DFT results

At the r2SCAN+rVV10 level, Ti2CCl2 MXene shows an average volume per atom of 15.4 A^3/atom.
At the DFT-LDA level, wurtzite GaAs in P63mc shows a bulk modulus B_0 of 74 GPa. Experimentally, GaAs (F-43m) has a bulk modulus of 74.8 GPa.
At the PBE+D3(BJ) level, CuKO in I4/mmm shows a calculated minimum direct band gap of 1.412 eV.
According to PBE+D3(BJ), TaScCl8 in P2 (-1% biaxial strain in the (001) plane) (remark: without LO-TO splitting) has a highest optical phonon frequency at Γ of 407 cm-1.
According to SevenNet-l3i5 (machine-learned potential), ZnAl2PbO6 in P-6m2 has a formation energy from the elements of -1.47 eV per atom.
At the GGA-PBEsol level, PbTiSr2O6 in Fm-3m (remark: without LO-TO splitting) shows a highest optical phonon frequency at Γ of 793 cm-1.
At the CHGNet 0.3.0+D3(BJ) (machine-learned potential) level, InSe in R3m (+0.75% biaxial strain in the (0001) plane) shows a total energy per atom referenced to zero strain of 0.469 meV/atom and an avg. in-plane stress (+ = tension) of 0.298 GPa.
At the PBE+D3(BJ) level, TiAsCl in P3m1 shows a bulk modulus B_0 of 35 GPa.
According to GGA-PBE, Al5PAs4 in I-4 (-4.5% biaxial strain in the (001) plane) (remark: without LO-TO splitting) has a highest optical phonon frequency at Γ of 429 cm-1.
According to GGA-PBE, Al3Co in Pm-3m (-1.5% uniaxial strain along [111]) has an average volume per atom of 13.6 A^3/atom.
At the GGA-PBEsol level, MgHgZnO3 in P3m1 shows a formation energy from the elements of -1.43 eV per atom.
At the revTPSS level, Ru2VTa in P4/mmm (-2.25% biaxial strain in the (001) plane, other dimensions held) shows an average DOS within approximately ±0.2 eV of the Fermi level of 0.846 states/eV per atom and a ⟨v_F⟩ of 3.955 10⁵ m/s.